Computed values

manganese nickel copper phosphide (Mn4Ni3CuP4) (space group P-43m, No. 215) by DFT-r2SCAN → maximum local magnetic moment 3.75 μ_B, net magnetization 1.19 T, magnitude of the spin polarisation P at the Fermi energy 100 %, energy of the lowest non-ferromagnetic order relative to the ferromagnetic state 121 meV per magnetic atom
strontium chromium rhenium oxide (Sr2CrReO6) (space group I4/m, No. 87) by DFT-r2SCAN → D_calc 7.11 g/cm³, atomisation energy per atom 5.77 eV atom⁻¹, electronic density of states at the Fermi level N(EF) 0.26 per eV per atom
manganese titanium bromide (MnTiBr4) (space group P-3m1, No. 164) by r²SCANh → r2SCANh band gap 2.11 eV, minimum direct gap minus fundamental gap from r2SCANh 0.12 eV
uranium osmium silicide (U2Os3Si) (space group P63/mmc, No. 194) by DFT-r2SCAN → D_calc 17.58 g/cm³, energy above the convex hull of competing phases -20 meV per atom, atomisation energy per atom 7.08 eV atom⁻¹, electronic density of states at the Fermi level N(EF) 1.00 per eV per atom
molybdenum platinum boride (Mo2PtB2) (space group Immm, No. 71) by DFT-PBE → volume per atom 11.6 Å3/atom
olivine-type Fe2SiSe4 by DFT-r2SCAN → maximum local magnetic moment 3.41 μ_B, net magnetization 0.00 T, energy of the lowest non-ferromagnetic order relative to the ferromagnetic state -85 meV per magnetic atom [experiment: ordered moment = 4.04 μB (olivine-type orthorhombic, for Fe, 80 K, powder neutron diffraction)]
potassium tantalum nitride (KTaN2) (space group P63/mmc, No. 194) by DFT-r2SCAN → calculated energy band gap 1.48 eV [experiment: KTaN2 (Pbca): band gap = 2.5 eV (powder, diffuse reflectance)]
BaFeGe2O6 (space group I4/mmm, No. 139) by DFT-r2SCAN → volume per atom 15.4 Å3/atom
CrGeO4 (space group I41md, No. 109) by r²SCAN+U → total magnetic moment per atom 0.33 Bohr magnetons per atom
lithium molybdenum oxide (Li4Mo5O10) (space group P-1, No. 2) by r²SCAN+U → total magnetic moment per atom 0.00 Bohr magnetons per atom
potassium silver arsenide (KAg2As) (space group I41/amd, No. 141) by DFT-r2SCAN → total magnetic moment per atom 0.00 Bohr magnetons per atom
B19 MoIr by the RPA on formation and cohesion (on PBEsol's orbitals) → RPA formation energy -0.37 eV atom⁻¹
Co-Zr-In compound Co2ZrIn (space group Fm-3m, No. 225) by DFT-r2SCAN → volume per atom 15.6 Å3/atom
Cs3AuF4 (space group Pm-3m) by DFT-HSE06 → calculated direct band gap 2.59 eV
barium nickel oxide (Ba2NiO3) (space group Cmcm, No. 63), transition: Néel by r²SCAN+U fit to orders, Monte Carlo → Néel temperature from energy mapping 182 K
sodium copper fluoride (NaCuF4) (space group Cmc21, No. 36) by DFT-r2SCAN → E_f -2.15 eV atom⁻¹